DFT results

Al<sub>7</sub>Ag [C2/m] by HSE (remark: doubtful: it includes the strain energy of another functional's geometry) → enthalpy of formation 0.01 eV/atom
HfZnS<sub>3</sub> [R-3c] by r²SCAN+D3(BJ)-ATM → enthalpy of formation -1.38 eV/atom
Sn5SSe2Te2 [R3m], on the lattice of Pb5SSe2Te2 by HSE → theoretical E<sub>g</sub>^dir 0.511 eV
rock-salt germanium(II) telluride by LDA → largest normal-mode wavenumber at the simulation cell's Brillouin-zone center 95.67 cm⁻¹
Hg<sub>2</sub>Cd<sub>4</sub>S<sub>3</sub>TeSe<sub>2</sub> [Cm] by r²SCAN → largest normal-mode wavenumber at the simulation cell's Brillouin-zone center 277.7 cm⁻¹, mixing energy relative to Cd<sub>4</sub>Hg<sub>2</sub>S<sub>3</sub>Te<sub>3</sub> and Cd<sub>4</sub>Hg<sub>2</sub>S<sub>3</sub>Se<sub>3</sub> in the Cm structure 8.948 meV per atom
CaBa<sub>2</sub>B<sub>2</sub>Se<sub>4</sub>O<sub>2</sub> [P-1] by GGA-PBEsol → mean atomic volume 22.7 Å³ per atom
ZnAgNiSr [R3m] by LDA → N(E) within ~0.2 eV of E<sub>F</sub> 0.476 states/eV per atom, average Fermi velocity 5.359 10⁵ m/s
CuLi<sub>4</sub>NBrCl [Imm2], -0.5% isotropic strain within the (010) plane by r²SCAN → E<sub>strained</sub> − E<sub>unstrained</sub> 0.298 meV per atom, avg. in-plane stress (+ = tension) -0.592 GPa
Ga<sub>3</sub>ZnPt<sub>4</sub>Ge<sub>4</sub> [P-43m] by LDA → N(E) within ~0.4 eV of E<sub>F</sub> 0.318 states/eV per atom
HfZr3C [Pm-3m] by r²SCAN → K<sub>0</sub> 134 GPa
chalcopyrite NaPN<sub>2</sub> by PET-OMat-S (machine-learned potential) → mean atomic volume 11.0 Å³ per atom [measured: volume 10.78 Å³/atom (diffraction)]
SnRhSr [P4/nmm] by LDA (remark: doubtful: it includes the strain energy of another functional's geometry) → enthalpy of formation -0.64 eV/atom
WS3 [P4/ncc] by r²SCAN+D3(BJ) → enthalpy of formation -0.48 eV/atom
Al<sub>2</sub>GaYN<sub>4</sub> [Pmm2], under uniaxial strain of +3.6% in the [010] direction by DD-r²SCANH → theoretical VBM–CBM gap 3.76 eV
In2Se5S [P1], -1% uniaxial strain along [001] by rVV10 → lowest zone-center optical phonon frequency (negative if imaginary) 34.48 cm⁻¹
1T-hafnium(IV) sulfide, 4.5 GPa by rev-vdW-DF2 → mean atomic volume 20.1 Å³ per atom